We ran HSE on the In2Zn4Zr3(001) surface (C2/m, #12) (14.7-Å-thick slab) (remark: doubtful: it includes the strain energy of another functional's geometry) and found that its surface energy per unit area is 1.38 J m-2.
When neutral thallium on the vanadium site in VTl2F6 (Fm-3m, #225) (vs. pure elements, 36 atoms/cell) is calculated with r²SCAN (remark: doubtful: the reference from which the result counts may be unsound), the E_f is 5.67 eV.
We ran GGA-PBEsol on a neutral aluminum vacancy (12-fold site) in G-phase Al16Ni7Ti6 (vs. pure elements, 29 atoms/cell) and found that its E_f is 2.37 eV.
We ran r²SCAN on lithium substituting for lead (next to 2 S, 1 Se and 3 Te) in Pb8S3SeTe4 (R-3m, #166) (1 of 16 replaced) and found that its a-axis lattice constant is 8.788 angstrom, its lattice constant c is 21.70 angstrom, its ⟨dNN⟩ (dopant site, 6-fold coordination) is 3.046 angstrom and its per-atom volume change ΔV/V0 is -2.120 %.
We ran N12 on the ZnPt2Si2(110) surface (C2/m, #12) (16.5-Å-thick slab) (remark: doubtful: it includes the strain energy of another functional's geometry) and found that its surface energy per unit area is 1.46 J m-2.
When Li substituting for Cu (next to 4 Cu, 4 Mg and 4 Pd) in Mg2Pd3Cu3 (Pmmm) (1 in 12) is calculated with HSE, the density of electronic states g(E) within roughly 0.4 eV on either side of the Fermi level is 0.186 states/eV per atom.
We ran LDA on a neutral nitrogen vacancy in Al8NP7 (P-4m2, #115) (64-site supercell) (remark: doubtful) and found that its total magnetic moment per cell is 0.113 μB and its maximum local spin moment is 0.003 μB.
When BiSr2SbO2S3 (Cm, #8) is calculated with HSE, the volume is 22.4 Å³ per atom.
When CuLa3 (P4/mmm, #123) is calculated with GGA-PBEsol, the density of electronic states g(E) within roughly 0.4 eV on either side of the Fermi level is 1.270 states/eV per atom.
When BaSr2SnO (P4/mmm) is calculated with MACE-MPA-0 (machine-learned potential), the enthalpy of formation is -1.51 eV/atom.
When the HfScP2(110) surface (I41/amd, #141) (3.7-Å-thick slab) is calculated with r²SCAN, the mean NN distance is 2.473 angstrom, the film thickness (nucleus to nucleus) is 2.200 angstrom and the shortest nearest-neighbor distance is 2.457 angstrom.
When VCrMnSi (F-43m) is calculated with PBEsol+DMFT, the maximum long-time d-shell magnetic moment in the paramagnetic phase is 0.649 μB and the max. d-shell μ_inst is 2.023 μB.
We ran GGA-PBEsol on a neutral cadmium vacancy (site 3 of 4) in Cd4MgS3Se2 (P1, #1) (vs. pure elements, 30 atoms/cell) (remark: doubtful) and found that its E_f is 3.75 eV.
When ZrSc3O (Cm, #8) is calculated with r²SCAN, the a-axis lattice constant is 10.32 angstrom, the cell parameter along the b axis is 6.464 angstrom, the lattice constant c is 5.750 angstrom, the mass per unit volume is 4.192 g/cc, the mean NN distance is 2.313 angstrom and the interaxial angle β in the conventional cell is 90.04 deg.
We ran HSE on phosphorus substituting for nitrogen (site 1 of 3) in ScYN2 (C2, #5) (1 of 24 replaced) and found that its ΔE_sub is 2.38 eV.
We ran SCAN+rVV10 on a neutral C-on-Si antisite (site 6 of 10) in GeSi13C2 (Cm) (32-atom cell, from the pure elements) (remark: doubtful: it includes the strain energy of another functional's geometry) and found that its E_f is 1.22 eV.
When a sheet of Sn2InSbSe5 (Cmc21) (1 layer) is calculated with rVV10, the electron affinity (EA) is 4.03 eV.
We ran r²SCAN on Al4SiN2S (Fmm2, #42) and found that its volume is 15.1 Å³ per atom.
When Fe8Pt4NiPd (Amm2) is calculated with r²SCAN (remark: doubtful: it includes the strain energy of another functional's geometry), the enthalpy of formation is -0.08 eV/atom.
When Y2C (Fd-3m) is calculated with MACE-MPA-0 (machine-learned potential), the volume is 22.9 Å³ per atom. In experiments on Y2C (R-3m), the volume is 22.71 Å³/atom (diffraction).
We ran GGA-PBEsol on InAg2BSe4 (I-4, #82) and found that its volume is 22.8 Å³ per atom.
We ran TASK on La2PdAl6 (P-3m1) and found that its density of electronic states g(E) within roughly 0.2 eV on either side of the Fermi level is 0.506 states/eV per atom.
When Al6GaAs7 (R3, #146) is calculated with HSE, the a-axis lattice constant is 10.63 angstrom and the lattice constant c is 9.843 angstrom.
We ran GGA-PBEsol on the (100) surface of In8Al (I4/mmm) (20.3 Å film) and found that its density of electronic states g(E) within roughly 0.2 eV on either side of the Fermi level is 0.453 states/eV per atom.